Simulation summary

We ran r²SCAN on Cs2In2As2O [C2/m] and found that its mean atomic volume is 30.2 Å³/atom.
When Sc5Sb4S [Immm] is calculated with PBEsol, the mean atomic volume is 23.0 Å³/atom.
We ran r²SCAN on TiGaO3 [R3c] and found that its mean atomic volume is 10.3 Å³/atom.
When In3Al2As3Sb2 [Imm2] is calculated with PBEsol, the mean atomic volume is 28.4 Å³/atom.
When TlCdSbCl6 [P312] is calculated with HSE06, the mean atomic volume is 32.6 Å³/atom.
We ran r²SCAN on CsMgTlF4 [I4mm] and found that its mean atomic volume is 17.6 Å³/atom.
We ran PET-OMat-S (machine-learned potential) on NdP [Fm-3m] and found that its mean atomic volume is 25.6 Å³/atom. Measurements on it find a volume of 22.93 Å³/atom (diffraction).
We ran PBEsol on HfTa2C2 [Immm] and found that its mean atomic volume is 13.5 Å³/atom.
We ran BLYP on MoWNi4Si6 [Pm] and found that its mean atomic volume is 13.8 Å³/atom.
We ran PBEsol on PtCoNiCuRu4 [I4mm] and found that its mean atomic volume is 12.6 Å³/atom.
When TiHfPt2Se8 [P2/m] is calculated with rev-vdW-DF2, the mean atomic volume is 22.7 Å³/atom.
When FeCu4Pd4 [I4/mmm] is calculated with SevenNet-0 (machine-learned potential), the mean atomic volume is 13.4 Å³/atom.